DFT results

| crystal | symmetry | system | lab value | method | remark | result |
|---|---|---|---|---|---|---|
| BiPbPd | I4mm | - | - | DFT (r2SCAN) | - | bulk modulus 40 GPa |
| AlIn2Cu3O6 | P6_3/mcm | - | - | r2SCAN+U | - | net moment 0.0 μB/atom |
| InZnSbTe | R3m | - | - | r2SCAN+rVV10 | - | bulk modulus 47 GPa |
| HfTiN2 | I41/amd | spin-orbit: if heavy | - | Eliashberg theory (on r2SCAN's linear response, with PBEsol's spin-orbit correction) | - | coherence length without defects in r2SCAN, with any correction for spin-orbit coupling 32 nm; spread of the superconducting gap over the Fermi surface in r2SCAN, with any correction for spin-orbit coupling 38 %; product of λ and the phonons' mean square energy in r2SCAN, with any correction for spin-orbit coupling 1089 meV² |
| MgPb4Se5 | I4 | temperature: 600, bands: hse06, carriers: electrons, doping: 19 | - | r2SCAN's bands fitted to HSE06's (with spin-orbit coupling) | - | band gap of the bands used, in HSE06 with spin-orbit coupling 0.78 eV |
| Ga3ZnCdAs3S2 | Cm | - | - | DFT (r2SCAN) | - | density 4.98 g/cm³; energy above competing phases 25 meV/atom; cohesive energy 3.16 eV/atom |
| NbScSe2 | P6_3/mmc | - | - | DFT (r2SCAN) | - | density 6.55 g/cm³; cohesive energy 5.07 eV/atom; states at Fermi level 0.469 per eV per atom |
| SnAu2BaTe4 | C222_1 | - | - | a fit to the RPA's screening (on r2SCAN's bands) | - | inverse range of the screening 1.14 Å⁻¹ |
| K2Ge2O3 | R-3m | carriers: both | - | PBEsol, with HSE06's band energies | - | electron mobility from full matrix elements, along the best axis 79 cm²/(V s); electron mobility in the basal plane, where the crystal is tetragonal, trigonal or hexagonal 79 cm²/(V s); electron mobility along c, where the crystal is tetragonal, trigonal or hexagonal 50 cm²/(V s); weighted electron mobility, the mobility times the density-of-states mass to the power 3/2 23 cm²/(V s); momentum relaxation time of electrons 21 fs; size of the Seebeck coefficient with 10¹⁸ electrons per cm³, by that model 380 μV/K |
| Zn3Cd3Nd2Ge3 | P-62m | - | - | DFT (r2SCAN) | - | shear modulus 50 GPa; Young's modulus 124 GPa |
| ScTiB2O6 | P2/c | temperature: 300, grain: 20 | - | DFT (r2SCAN) | - | share of the heat-carrying phonons' scattering that is by four-phonon collisions at 300 K by the Boltzmann equation in r2SCAN 3.7 %; free path beyond which half of the heat is carried at 300 K by the Boltzmann equation in r2SCAN 26.0 nm |
| ordered GaSb0.25As0.75 | P-43m | - | - | r2SCAN+rVV10 | - | net moment 0.0 μB/atom |
| Au8Mg6La3Ca3LiTe6 | P4/nmm | - | - | DFT (PBEsol) | - | energy of formation -1.0 eV/atom |
| GaCo2Ge | Fm-3m | - | - | DFT (r2SCAN) | - | energy of formation -0.1 eV/atom |
| Zn2AuLi | Fm-3m | - | - | r2SCAN, from the Fermi surface | - | mean plasma frequency 8.98 eV |
| Mn2Cr3Li13Si10HF10 | P4mm | - | - | DFT (r2SCAN) | - | net moment 0.0 μB/atom |
| CaTaN2 | R-3m | double counting: following, bands: r2scan, kelvin: 600, wavelength: 633 | - | r2SCAN+DMFT at 600 K with no U on the anions, paramagnetic, from the conductivity under 0.5 eV | - | plasma energy of the conductivity under 0.5 eV by DMFT 5.06 eV |
| SrCa2Co3N3 | Cmmm | carriers: electrons | - | hybrid DFT (HSE06) | without spin-orbit coupling | electron mass in HSE06, in the lightest direction 0.40 mₑ; electron mass in HSE06, in the heaviest direction 0.73 mₑ; assured density-of-states mass of the electrons in HSE06 0.59 mₑ; complexity factor of the electrons in HSE06 1.4; assured complexity factor of the electrons in HSE06 1.4; least vertical distance from the electrons' band to the next, near its edge, in HSE06 0.03 eV |
| ZnCuS2 | R3m | - | - | DFT (r2SCAN) | - | density 4.41 g/cm³; energy above competing phases 17 meV/atom; cohesive energy 3.44 eV/atom; states at Fermi level 0.15 per eV per atom |
| HfGaNBr | Pmmn | - | - | r2SCAN+rVV10 | - | width of the clear window above the lowest plasmon 0.00 eV; width of the hyperbolic range of photon energy 2.17 eV; chroma C* 30; lightness L* 71; redness a* 7; yellowness b* 29 |
| ZnCdK2P2 | Pmma | temperature: 300 | - | r2SCAN+rVV10 | - | lattice thermal conductivity along c at 300 K by the Boltzmann equation in r2SCAN 3.14 W/(m K) |
| Pb2In2As | P-4m2 | - | - | r2SCAN+rVV10 | - | density 7.54 g/cm³; cohesive energy 2.83 eV/atom; states at Fermi level 0.381 per eV per atom |
| HgSe | Pnma | - | HgSe (F-43m): shear modulus = 14.8 GPa (isotropic average of measured elastic constants) | DFT (r2SCAN) | - | shear modulus 8 GPa; Young's modulus 20 GPa |
| AuZnAgSiTe4 | I-4 | - | - | r2SCAN+rVV10 | - | volume 29 Å³/atom |
| BaHfB2O6 | R-3 | - | - | r2SCAN0 | - | static permittivity 12 |
| CuGaSnTe4 | I-4 | - | - | hybrid DFT (HSE06) | - | theoretical band gap 0.9 eV |
| Co4Hf3MgSb4 | P-43m | - | - | DFT (r2SCAN) | the magnetic order is undecided | largest atomic moment 0.35 μB; magnetisation 0.08 T; size of the spin polarisation at Fermi level 57 %; lead of parallel spins over the best other order 6 meV per magnetic atom |
| Ti3Cu2O8 | C2/m | start: r²SCAN | - | DFT (r2SCAN) | - | band gap of the r2SCAN run from which G0W0 starts 1.16 eV |
| Sn7Au6Si3P12 | R3 | - | - | r2SCAN+rVV10 | - | energy of formation -0.1 eV/atom |
| ordered Hg0.5Cd0.5I2 | I-4 | - | - | at 0 K, LDA | - | largest clamped Pockels coefficient r 15.79 pm/V; largest clamped n³r 217.0 pm/V; largest clamped n³r over the permittivity along the field 21.49 pm/V |
| V2P3 | C2/m | - | - | DFT (r2SCAN) | - | bulk modulus 158 GPa |
| PtBeS | Pca2_1 | - | - | hybrid DFT (HSE06) | - | volume 19 Å³/atom |